Calculated properties

* Ag1 Ba3 O9 Sb2 (#164), neutral silver-on-antimony antisite defect (AgSb), pure-element reservoirs, 45-atom supercell: r2SCAN+D4 (remark: doubtful: a missing or small moment may come from starting with too little spin, or none) ΔE_f 5.2 eV
* Cd2ZnTe3 (C2), (100) surface, 13.5 Å film: GGA-PBEsol theoretical lowest direct bandgap 1.319 eV
* Ag1 Au2 (#139), platinum atom occupying a silver lattice site (PtAg), on 1 of 9 sublattice sites: HISS (remark: doubtful) D(E) averaged from about 0.4 eV below to about 0.4 eV above E_F 0.192 states/eV per atom
* F6 Pd1 Ru1 (#148), osmium atom occupying a ruthenium lattice site (OsRu), on 1 of 4 sublattice sites: r2SCAN+rVV10 maximum site-projected spin moment 1.437 Bohr magnetons
* Pb1 S1 Se1 Sn1 (#11), (010) surface, 6.3 Å thick: HSE06 hybrid DFT average distance from each atom to its closest neighbor 2.625 Å, film thickness t from the outermost nuclear positions 4.174 Å, closest atom–atom distance 2.392 Å
* TiNb3Co4Si4 (Pm): r2SCAN meta-GGA V/N 15 Å³ per atom
* Ir3Rh5Sn4 (Pm): GGA-PBEsol heat of formation -0.2 eV/atom
* Ge3 Rh5 (#55), (100) surface, 5.4 Å thick: r2SCAN+D3(BJ)-ATM D(E) averaged from about 0.2 eV below to about 0.2 eV above E_F 0.827 states/eV per atom
* Mn1 O6 Sr1 Te1 (#149): HSE06 hybrid DFT maximum site-projected spin moment 2.750 Bohr magnetons
* In6NP5 (Pmm2), Fe substituting for In (site 4 of 4), 1 in 12: r2SCAN meta-GGA unit cell dimension a 4.031 Å, cell parameter along the b axis 12.21 Å, unit-cell edge length c 5.667 Å, ⟨d⟩ from the doped site to its 4 NNs 2.345 Å, relative variation of the volume per atom -2.310 %
* SnSi15 (Cm), neutral Si vacancy (site 11 of 15), 48-atom cell: SCAN0 (remark: doubtful) total spin magnetic moment of the cell 0.500 Bohr magnetons, maximum site-projected spin moment 0.180 Bohr magnetons
* Au2 Ga1 La1 Zn1 (#119), (100) surface, 8.6 Å thick: GGA-PBEsol surface energy per unit area 1.1 J/m2
* LaY5Bi6 (C2/m), Te substituting for Bi (site 2 of 2), 1 in 18: GGA-PBEsol (remark: doubtful) D(E) averaged from about 0.4 eV below to about 0.4 eV above E_F 0.200 states/eV per atom
* Cs2K2Mg4SbAs3 (I4mm): HSE06 hybrid DFT heat of formation -0.7 eV/atom
* MgTi2Pt2 (P4/mbm), (100) surface, 7.5 Å film: PET-OMAD-S (machine-learned potential) surface energy per unit area 2.1 J/m2
* C3 Ge1 Si8 (#25), neutral silicon vacancy (VSi) (site 2 of 5), pure-element reservoirs, 48-atom supercell: GGA-PBEsol ΔE_f 0.7 eV
* P1 S3 Zn1 (#148), two-dimensional (2D) nanosheet, layer number N = 1: rev-vdW-DF2 (remark: doubtful: it includes the strain energy of another functional's geometry) heat of formation -0.5 eV/atom
* Cu1 F1 S1 Sr1 (#129), bromine atom occupying a fluorine lattice site (BrF), on 1 of 8 sublattice sites: r2SCAN meta-GGA theoretical max. energy gap near E_F 1.969 eV, theoretical energy gap between occupied and unoccupied states 1.969 eV [lab value: undoped Cu1 F1 S1 Sr1 (P4/nmm): band gap 3.1 eV]
* P4 Ru6 Sc1 (#187): r2SCAN meta-GGA D(E) averaged from about 0.4 eV below to about 0.4 eV above E_F 0.435 states/eV per atom
* Mg4Cd6SeS3Te6 (C2): HSE06 hybrid DFT heat of formation -0.8 eV/atom
* Li2H8AsPC2O6 (P21): r2SCAN+rVV10 mixing energy relative to LiH4PCO3 and LiH4AsCO3 in the P21/c structure 0.733 meV atom⁻¹
* aluminum (#166), (0001) surface, 14.0 Å thick: r2SCAN meta-GGA surface energy per unit area 0.8 J/m2 [lab value: Al (Fm-3m): mean surface energy 1.14 J/m² (at 23-32% of melting temperature, possibly oxidized surface, void annealing)]
* P6 Pd5 Pt1 Sr4 (#71), neutral palladium vacancy (VPd) (site 3 of 3), pure-element reservoirs, 32-atom supercell: PET-MAD-S 1.6 (machine-learned potential) ΔE_f 1.0 eV
* Cu4 Ni4 Zn1 (#139), (001) surface, 7.1 Å thick: HSE06 hybrid DFT electron work function 4.7 eV
* Cd3 S5 Se1 Zn3 (#1), lithium atom occupying a zinc lattice site (LiZn) (site 1 of 3), on 1 of 6 sublattice sites: LAK (remark: doubtful: it includes the strain energy of another functional's geometry) substitutional energy 0.4 eV
* Cl1 Cs3 F2 (#164), (10-10) surface, 11.4 Å thick: r2SCAN+rVV10 theoretical energy band gap 4.7 eV
* Ag2 S5 Sr2 Zr1 (#12): PET-MAD-S 1.6 (machine-learned potential) lowest q = 0 optical phonon frequency ν_opt (minus sign if imaginary) 13.41 1/cm
* As4 Ga7 P3 (#44), neutral arsenic vacancy (VAs) (site 2 of 4), pure-element reservoirs, 28-atom supercell: GGA-PBEsol ΔE_f 2.9 eV
* Ag1 Pt2 Se4 (#10), neutral platinum vacancy (VPt) (site 2 of 3), 28-atom simulation cell: TASK theoretical max. energy gap near E_F 0.364 eV, theoretical energy gap between occupied and unoccupied states 0.000 eV
* Cu3 Ni8 (#12), neutral copper vacancy (VCu) (next to 2 Cu and 10 Ni), 33-atom simulation cell: r2SCAN meta-GGA D(E) averaged from about 0.4 eV below to about 0.4 eV above E_F 1.081 states/eV per atom, spin polarization near the Fermi level -70.55 %, total spin magnetic moment of the cell 15.84 Bohr magnetons, maximum site-projected spin moment 0.831 Bohr magnetons
* Al3 Ga3 P1 Sb5 (#25), tin atom occupying an antimony lattice site (SnSb) (site 4 of 5), on 1 of 10 sublattice sites: MACE-MPA-0 (machine-learned potential) substitutional energy 0.7 eV
* Ca1 La3 Pt2 (#26), neutral lanthanum-on-calcium antisite defect (LaCa), 24-atom simulation cell: r2SCAN meta-GGA D(E) averaged from about 0.4 eV below to about 0.4 eV above E_F 0.932 states/eV per atom